DFT results

Within GGA-PBEsol, a (001) film of AuSn4 (about 10 Å thick, with Ag for the outermost Sn) is found to have a WF of 4.29 eV.

A neutral In vacancy in In1 O6 Sb1 Sr2 in No. 14 (simulation box of 40 atoms) was studied in HSE, where its calculated maximum bandgap in the neighbourhood of the Fermi energy equals 2.478 eV, its calculated electronic gap between occupied and empty levels equals 0.170 eV, its total magnetic moment per cell equals 3 μB and its max. atomic spin moment m_s equals 0.573 μB. Measurements on undoped In1 O6 Sb1 Sr2 (P21/c) find a band gap of 4.2 eV (powder, diffuse reflectance).